Simulation summary

compound  symmetry  case  expt.  method  result
K4CoZn3F12  No. 65  -  -  r2SCAN  largest spin moment on one atom 2.760 μB
KLaSn2O6  No. 38  -  -  PBE  longest distance from K to its first shell of neighbours 3.118 Å
cubic LaAlO3  No. 221  +1% biaxial strain in the (001) plane  unstrained LaAlO3 (Pm-3m): volume 11.11 Å³/atom (diffraction)  LAK  volume 11 Å³/atom
Pd2Co6GeSi7  No. 6  -  -  PET-OMat-S (machine-learned potential)  formation energy -0.5 eV/atom
YAlO3  R-3c  -  -  PBEsol  energy relative to the Imma structure 2.19 meV/atom
MgSnS3  No. 1  -  -  AM05  volume 22 Å³/atom
MgCd2S3  No. 186  at 3 GPa  -  PBE  calculated smallest direct gap 1.723 eV
Sn2HfGeN4  No. 8  +2.25% uniaxial strain along [100], other dimensions held  -  PBE  hole mass (harmonic mean over directions) 0.629 m_e; energy relative to the unstrained cell 3.936 meV/atom; uniaxial stress, positive in tension 3.661 GPa